First-principles data

PBEsol gives Nb2SiC (P63/mmc) (on the lattice of Nb2GaC) a mean density of states in a window of roughly ±0.2 eV centred on E_F of 0.522 states/eV per atom. LDA predicts that BaAg3Si (No. 160) has a mean density of states in a window of roughly ±0.2 eV centred on E_F of 0.355 states/eV per atom. HSE06 gives YZrSb (P4/nmm) a mean density of states in a window of roughly ±0.2 eV centred on E_F of 0.715 states/eV per atom, an arithmetic mean of the Voigt and Reuss shear moduli of 43.98 GPa, a Young's modulus E in the Hill approximation of 113.2 GPa, a c11 of 116.9 GPa, a c12 of 79.81 GPa and a c13 of 58.75 GPa. SCAN predicts that CaPdCuGa2 (No. 119) has a mean density of states in a window of roughly ±0.2 eV centred on E_F of 0.415 states/eV per atom. HSE06 predicts that TiMoC (No. 31) has a mean density of states in a window of roughly ±0.2 eV centred on E_F of 0.148 states/eV per atom. r2SCAN+D3(BJ)-ATM+SOC predicts that Ti3VC3N (No. 38) has a mean density of states in a window of roughly ±0.2 eV centred on E_F of 0.359 states/eV per atom. HSE06 gives TiPd2Sn (No. 123) a mean density of states in a window of roughly ±0.2 eV centred on E_F of 0.299 states/eV per atom and an average v_F of 5.956 10⁵ m/s. HSE06 predicts that HfAgSi (P-6m2) has a mean density of states in a window of roughly ±0.2 eV centred on E_F of 0.328 states/eV per atom and an average v_F of 4.504 10⁵ m/s. LDA gives Hf2ScN (P63/mmc) (-2.4% uniaxial strain along [11-20]) a mean density of states in a window of roughly ±0.2 eV centred on E_F of 1.059 states/eV per atom. PBEsol predicts that CaPt3Cu2 (P6/mmm) (on the lattice of BaPt3Cu2) (remark: doubtful) has a mean density of states in a window of roughly ±0.2 eV centred on E_F of 0.629 states/eV per atom. PBEsol gives SnGePAs (No. 160) a mean density of states in a window of roughly ±0.2 eV centred on E_F of 0.346 states/eV per atom, an average v_F of 7.509 10⁵ m/s, a c11 of 71.62 GPa, a c12 of 101.3 GPa, a c13 of 17.38 GPa and a c33 of 46.80 GPa. WC predicts that Sc2Si (No. 129) has a mean density of states in a window of roughly ±0.2 eV centred on E_F of 0.877 states/eV per atom. PBEsol+SOC predicts that ZnMoN2 (No. 186) has a mean density of states in a window of roughly ±0.2 eV centred on E_F of 0.036 states/eV per atom. PBEsol predicts that Mo3VSi4 (No. 47) has a mean density of states in a window of roughly ±0.2 eV centred on E_F of 0.700 states/eV per atom. PBEsol gives Cu3AsTe2Se2 (C2) (+3% uniaxial strain along [001]) a mean density of states in a window of roughly ±0.2 eV centred on E_F of 0.372 states/eV per atom, an E(ε) − E(0) of 2.585 meV per atom and an axial stress under uniaxial loading (tensile positive) of 1.210 GPa. LDA predicts that ZrAuInSn (No. 47) has a mean density of states in a window of roughly ±0.2 eV centred on E_F of 0.431 states/eV per atom and an average v_F of 5.934 10⁵ m/s. HSE12s gives SnGe2 (No. 58) a mean density of states in a window of roughly ±0.2 eV centred on E_F of 0.305 states/eV per atom. PBEsol gives ZrNbW2N4 (No. 25) a mean density of states in a window of roughly ±0.2 eV centred on E_F of 0.281 states/eV per atom, an arithmetic mean of the Voigt and Reuss shear moduli of 189.9 GPa, a Young's modulus E in the Hill approximation of 482.1 GPa, a Poisson's ratio (Hill) of 0.269, a longitudinal acoustic velocity (polycrystalline average) of 7.059 km/s and a transverse sound velocity v_t of the polycrystalline aggregate of 3.966 km/s. r2SCAN gives ScCuAg (No. 107) a mean density of states in a window of roughly ±0.2 eV centred on E_F of 0.362 states/eV per atom, an average v_F of 5.368 10⁵ m/s, a ħω_p (directional average) of 4.525 eV, a basal-plane Drude plasma energy ħω_p of 4.728 eV, a Drude plasma frequency for light polarized along c of 4.090 eV and a direction-averaged ρλ of 15.28 10⁻¹⁶ Ω m². PBEsol gives Ti2Au2Cu2InAl (P-4m2) a mean density of states in a window of roughly ±0.2 eV centred on E_F of 0.519 states/eV per atom. HSE06 gives Cr2Mn3Al (No. 123) a mean density of states in a window of roughly ±0.2 eV centred on E_F of 0.219 states/eV per atom, an arithmetic mean of the Voigt and Reuss shear moduli of 178.3 GPa, a Young's modulus E in the Hill approximation of 435.9 GPa, a c11 of 549.2 GPa, a c12 of 126.7 GPa and a c13 of 131.7 GPa. HSE06 gives Hf3NbCN3 (No. 38) a mean density of states in a window of roughly ±0.2 eV centred on E_F of 0.233 states/eV per atom. mBEEF gives ZrPdNiAl (No. 216) a mean density of states in a window of roughly ±0.2 eV centred on E_F of 0.698 states/eV per atom and an average v_F of 3.988 10⁵ m/s. LDA (VWN) gives RuIrAu2 (No. 119) a mean density of states in a window of roughly ±0.2 eV centred on E_F of 1.270 states/eV per atom and an average v_F of 2.595 10⁵ m/s. BLYP gives hexagonal ZrO a mean density of states in a window of roughly ±0.2 eV centred on E_F of 0.043 states/eV per atom. HSE06 predicts that hexagonal Mn3Sn has a mean density of states in a window of roughly ±0.2 eV centred on E_F of 0.466 states/eV per atom, an electron spin polarization in an energy window around E_F of -59.27 % and a maximum site-projected spin moment of 4.294 μB. Measurements on Mn3Sn (P63/mmc) find an ordered moment of 3 μB (hexagonal, AB-stacked breathing kagome, for Mn, neutron diffraction). r2SCAN+rVV10 gives MnRh2Al (No. 225) a mean density of states in a window of roughly ±0.2 eV centred on E_F of 0.584 states/eV per atom, an average v_F of 3.078 10⁵ m/s, an electron spin polarization in an energy window around E_F of 63.96 % and a maximum site-projected spin moment of 3.805 μB. optB86b-vdW predicts that Mg2Pd (No. 139) has a mean density of states in a window of roughly ±0.2 eV centred on E_F of 0.370 states/eV per atom and an average v_F of 8.723 10⁵ m/s. rSCAN gives BaPt3Cu2 (No. 191) a mean density of states in a window of roughly ±0.2 eV centred on E_F of 0.418 states/eV per atom. r2SCAN gives Ta5Cr (C2/m) (-2% uniaxial strain along [001]) a mean density of states in a window of roughly ±0.2 eV centred on E_F of 1.156 states/eV per atom, an E(ε) − E(0) of 4.038 meV per atom and an axial stress under uniaxial loading (tensile positive) of -3.735 GPa. HSE06 gives Ni2HfAs2 (P-3m1) a mean density of states in a window of roughly ±0.2 eV centred on E_F of 0.344 states/eV per atom. SCAN+rVV10 gives CaCrMnP2 (I-4m2) (-1.5% biaxial strain in the (100) plane) a mean density of states in a window of roughly ±0.2 eV centred on E_F of 0.416 states/eV per atom, an electron spin polarization in an energy window around E_F of -14.32 % and a maximum site-projected spin moment of 1.962 μB.